Calculated properties

* ScV2Ga4 (space group I4/mmm): r²SCAN elastic constant C33 256.2 GPa, elastic constant C44 84.60 GPa, Poisson's ratio (Hill average) 0.224, longitudinal speed of sound in a polycrystal 6.158 km/s, transverse speed of sound in a polycrystal 3.671 km/s, elastic Debye temperature 487.3 K
* triclinic Mo2Ag2O7, (100)-plane biaxial strain: +2%: PBEsol volume 13.7 Å³ per atom [observed: unstrained Mo2Ag2O7 (P-1): volume 13.37 Å³/atom (diffraction)]
* ordered Sr2InZn3Sn1.5Ge2.5 (space group #42), (001)-plane biaxial strain: -0.75%: r2SCAN+rVV10 energy relative to the unstrained cell 0.999 meV/atom, mean in-plane stress, positive in tension -0.969 GPa
* AlBiCu2Se4 (space group #121), constrained to the Cu2TlAlSe4 lattice: r²SCAN theoretical smallest direct gap 0.873 eV
* C18H14N2S4 (space group #14): DD-r2SCANH theoretical band gap 3.88 eV
* CsRb2ReO4 (space group I-4): HSE06 theoretical smallest direct gap 3.327 eV
* In3AuCa (space group #107): SOGGA density of states within about 0.2 eV of the Fermi level 0.310 states/eV per atom
* SnMg3SrN4 (space group #8): PET-OMat-S (machine-learned potential) (remark: without LO-TO splitting) top optical phonon 675 cm⁻¹